First-principles data

scandium aluminum nitride (Sc$_3$AlN$_4$) (Pm$\bar{3}$m); PET-OMAD-S (machine-learned potential); volume: 10.6 Å³ per atom
hafnium titanium nitride (HfTi$_3$N$_4$) (Pm$\bar{3}$m); revPBE (remark: doubtful: it includes the strain energy of another functional's geometry); energy of mixing from TiN and HfN in the Fm-3m structure: 24.24 meV/atom
GaBNP (P3m1); GW (G₀W₀@PBE); theoretical smallest direct gap: 1.519 eV
CaF2 (Fm-3m), -1% biaxial strain in the (001) plane; GGA-PBEsol (remark: without LO-TO splitting); top optical phonon: 332 cm⁻¹ [lab value: unstrained CaF2 (fluorite, Fm-3m): highest zone-centre phonon 320 cm⁻¹ (Raman spectroscopy)]
intermetallic W$_2$IrCu (Pmm2); GGA-PBEsol; volume: 14.2 Å³ per atom
cadmium chloride (CdCl$_2$) (R$\bar{3}$m), under uniaxial strain of +0.8% in the [11$\bar{2}$0] direction; PBE+D4 (remark: without LO-TO splitting); top optical phonon: 220 cm⁻¹
α-Zr, pressure: 2 GPa; r2SCAN meta-GGA; resistivity at 300 K: 41.4 μΩ cm [lab value: Zr (hexagonal, P63/mmc) at ambient pressure: resistivity 40.5 μΩ cm (273 K, large crystals, mean value)]
cubic ReO$_3$ (Pm$\bar{3}$m), under uniaxial strain of -2.25% in the [110] direction; GGA-PBEsol; volume: 13.1 Å³ per atom [lab value: unstrained ReO3 (Pm-3m): volume 13.02 Å³/atom (diffraction)]
Ga$_3$BP$_4$ (P$\bar{4}$3m); GGA-PBEsol; Vickers hardness (empirical estimate): 9.779 GPa; longitudinal speed of sound in a polycrystal: 6.780 km/s; transverse speed of sound in a polycrystal: 4.004 km/s; elastic Debye temperature: 507.1 K
δ′-NbN (P6$_3$/mmc), +1% biaxial strain parallel to (0001); SevenNet-0 (machine-learned potential) (remark: without LO-TO splitting); top optical phonon: 475 cm⁻¹
vacancy-ordered double perovskite Rb2PtCl6 (Fm-3m), on the lattice of Cs2PtCl6; r2SCAN meta-GGA; bulk modulus: 7 GPa
potassium sodium scandium fluoride (K$_2$NaScF$_6$) (Fm$\bar{3}$m), fixed K$_2$NaAlF$_6$ cell; DFT-LDA; theoretical smallest direct gap: 7.331 eV